| Compound | Space group | System | Method | Remark | Result | lab value |
|---|---|---|---|---|---|---|
| cubic SrTiO3 | Pm-3m | -2.4% uniaxial strain along [110] | DFT-r2SCAN | - | effective mass of electrons 0.59 m_0 | SrTiO3 (Pm-3m): electron mass 1.8 mₑ (roughly, a density-of-states mass, at light doping, below 9 K, from the electronic specific heat, on Nb-doped single crystals) |
| HfS2 | - | sheet | DFT-PBE | - | average in-plane Young's modulus of the sheet 77.49 N/m | - |
| GaB2N2As | P3m1 | - | DFT-r2SCAN | - | density of states N(E) averaged over approximately EF ± 0.2 eV 0.019 states/eV per atom | - |
| omeiite (OsAs2) | Pnnm | - | MACE-MPA-0 (machine-learned potential) | - | atomic volume 17.2 Å3/atom | volume 16.66 Å³/atom (298 K, diffraction) |
| Ca2ScNbO6 | Pmm2 | - | DFT-PBEsol | - | E_form -3.12 eV atom⁻¹ | - |
| Ta3Nb3As2P4 | Cm | -3% biaxial strain in the (001) plane | DFT-PBE | - | longest P bond length in the first coordination shell 2.563 Å; ε⊥ (normal to the (001) plane) 2.755 % | - |
| SrHf7 | Pmm2 | +2.25% biaxial strain in the (001) plane | DFT-PBEsol | - | atomic volume 23.8 Å3/atom | - |
| hcp lithium | P63/mmc | +2% uniaxial strain along [11-20] | optB88-vdW | without LO-TO splitting | highest optical phonon frequency at Γ 320 cm^-1 | - |
| tantalum | Im-3m | - | DFT (LDA) | - | atomic volume 17.2 Å3/atom | volume 18.01 Å³/atom (diffraction) |
| tetragonal cesium superoxide | I4/mmm | - | DFT-PBE | - | atomic volume 24.5 Å3/atom | volume 24.55 Å³/atom (diffraction) |
| silicon carbide | P-6m2 | - | DFT-r2SCAN | - | density of states N(E) averaged over approximately EF ± 0.2 eV 0.259 states/eV per atom; avg. Fermi velocity vF 11.42 10⁵ m/s; relative energy vs. the Cm polymorph 646.4 meV/atom | - |
| Ni2AgIn | P-6m2 | +1.5% biaxial strain in the (0001) plane | DFT-PBEsol | - | ε⊥ (normal to the (0001) plane) -1.159 % | - |
| BiPd | Pm-3m | - | SCAN | - | density of states N(E) averaged over approximately EF ± 0.2 eV 0.391 states/eV per atom; avg. Fermi velocity vF 10.51 10⁵ m/s | - |
| Pt2Co3AgAl6 | P-3m1 | - | DFT-PBE | - | net magnetization 0.11 μ_B/atom | - |
| RbYHf2O6 | P4/mmm | on the lattice of KYHf2O6 | HSE06@PBE | - | theoretical lowest direct band-gap energy E_dir 5.188 eV | - |
| IrPd7Ge2Si6 | Pm | - | DFT-r2SCAN | - | E_form -0.52 eV atom⁻¹ | - |
| Hg2Zn5S6Se | R3m | - | WC | - | atomic volume 21.6 Å3/atom | - |
| SnSi11 | Cm | -2.25% uniaxial strain along [001], other dimensions held | PET-OMAD-S (machine-learned potential) | - | strain-induced change in total energy 5.160 meV/atom; σ_uniaxial (tensile > 0) -3.537 GPa | - |
| titanium dibromide | - | 2D slab, +2.4% uniaxial strain along a shortest lattice vector, other dimensions held | PBEsol+SOC | - | theoretical lowest direct band-gap energy E_dir 0.277 eV | - |
| CsCl-type lithium auride | Pm-3m | - | DFT-PBE | - | atomic volume 15.2 Å3/atom | - |
| Li2SrTa2Te7 | I4/mmm | - | DFT-PBEsol | doubtful: it includes the strain energy of another functional's geometry | E_form -0.40 eV atom⁻¹ | - |
| Pb2HgI6 | P3m1 | - | rev-vdW-DF2 | - | theoretical energy band gap 1.23 eV | - |
| MgZnO2 | P3m1 | -4.5% biaxial strain in the (0001) plane | DFT-PBE | - | atomic volume 11.8 Å3/atom | - |
| InAu2N | P4/mmm | - | DFT-PBEsol | - | E_form 0.73 eV atom⁻¹ | - |